Sn2Cu3Ag3 (Pmm2), (100) plane strained biaxially by +0.75% by DFT (PBE) => volume 17 Å³ per atom
K2TaNbO6 (P4mm) by DFT (r2SCAN) (remark: doubtful) => hole mass (harmonic mean over directions) 1.496 m_e
GaAlO3 (R-3), (0001) plane strained biaxially by +3% by PET-OMat-S (machine-learned potential) => energy relative to the unstrained cell 24.27 meV/atom, mean in-plane stress, positive in tension 13.14 GPa
cuprite Cu2O by revPBE+D3 => volume 13 Å³ per atom [measured: volume = 12.97 Å³/atom (diffraction)]
Zn2MgS2Se (P3m1) by DFT (PBEsol) => mean electron effective mass 0.16 electron masses
NaSb (P4/mmm) by SevenNet-l3i5 (machine-learned potential) (remark: without LO-TO splitting) => highest zone-center phonon frequency 142 cm⁻¹
Ge2BiSb3Te8 (Pm) by HSE06@PBE (remark: doubtful: the step to a band edge, which was taken from another method's bands, may not hold here) => calculated band gap 0.4 eV
AlNiFeAg (F-43m) by PET-OMat-S (machine-learned potential) (remark: without LO-TO splitting) => highest zone-center phonon frequency 264 cm⁻¹